Computed values

crystal	space group	case	lab value	theory	remark	result
rubidium silver zirconium selenide Rb2Ag2ZrSe4	C222	P = 1 GPa	-	LAK	-	theoretical direct band gap 2.524 eV
bismuth niobate (BiNbO4)	Cmc21	under uniaxial strain of +2% in the [100] direction, other dimensions fixed	BiNbO4 (P-1): optical gap 3.36 eV (at an unstated temperature, by diffuse reflectance, on a polycrystal)	DFT-r2SCAN	-	theoretical direct band gap 3.125 eV
magnesium lanthanum titanium oxide MgLa2TiO6	R-3	-	-	DFT-HSE06	-	theoretical direct band gap 4.996 eV
C8H10N2	P21/c	at 6 GPa	-	GW (G₀W₀@PBEsol)	-	theoretical direct band gap 8.308 eV
C26H28N4O2	P21/c	at 1 GPa	-	ωB97X	-	theoretical direct band gap 7.010 eV
barium titanium tin oxide Ba2TiSnO6	P4/mmm	-	-	PBE0	-	theoretical direct band gap 4.270 eV
InSb2Se	P-1	-	-	MGGAC	doubtful: the gap is so narrow that the bands may be crossed or inverted	theoretical direct band gap 0.720 eV
AsOF	Cc	at 8 GPa	-	DD-RSH-CAM	-	theoretical direct band gap 6.861 eV
gold bismuth oxide AuBiO2	P21/m	-	-	rev-vdW-DF2	-	theoretical direct band gap 1.546 eV
calcium manganese oxide CaMn2O5	Pmmn	-	-	DFT-HSE06	-	theoretical direct band gap 1.892 eV; largest local spin magnetic moment μ_spin 2.826 μB
delafossite CuGaO2	R-3m	+1.5% uniaxial strain along [11-20]	unstrained CuGaO2 (Pna21): band gap 1.47 eV (powder, diffuse reflectance absorption edge)	GLLB-SC	-	theoretical direct band gap 2.909 eV
Mg3ZnSeTe3	P3m1	-	-	DFT-PBEsol	-	theoretical direct band gap 1.470 eV
HfZrSi4C6	Cm	+2% biaxial strain parallel to (001), zero out-of-plane strain	-	GW (G₀W₀@r2SCAN)	-	theoretical direct band gap 1.087 eV
tetragonal scheelite BVO	-	(001) biaxial strain, ε = +0.8%	-	WC	-	theoretical direct band gap 2.314 eV
aluminium sulfide (Al2S3)	Pna21	-	Al2S3 (P61): band gap 4.1 eV	DD-r2SCANH	-	theoretical direct band gap 3.258 eV; median energy of optical excitations 7.849 eV
Mg5S4Te	I-4	-	-	DFT-HSE06	-	theoretical direct band gap 3.886 eV
indium gallium phosphide In2GaP3	P-4m2	-	-	DFT (LDA)	-	theoretical direct band gap 0.585 eV
SnGeSi3	Imm2	-	-	vdW-DF2	-	theoretical direct band gap 0.818 eV
NaInGeS4	I-4	-	-	r2SCAN+D3(BJ)	-	theoretical direct band gap 3.056 eV
K5AuO2Se	P4/mmm	-	-	evGW0@r2SCAN	-	theoretical direct band gap 3.177 eV
MoS2	P-6m2	+1.5% biaxial strain in the (0001) plane	-	DD-RSH-CAM	-	theoretical direct band gap 2.170 eV
cadmium indate (CdIn2O4)	R3m	same cell size and shape as CdGa2O4	-	DFT (LDA)	-	theoretical direct band gap 0.890 eV
In2AlTeSe2	Cm	-3% biaxial strain parallel to (001), zero out-of-plane strain	-	HSE06+D3	-	theoretical direct band gap 2.040 eV; E_strain 16.34 meV atom⁻¹; mean in-plane normal stress in the tension-positive convention -3.007 GPa
SnAs4Se7	P-3m1	under uniaxial strain of +2.4% in the [11-20] direction, other dimensions fixed	-	B1WC	-	theoretical direct band gap 0.800 eV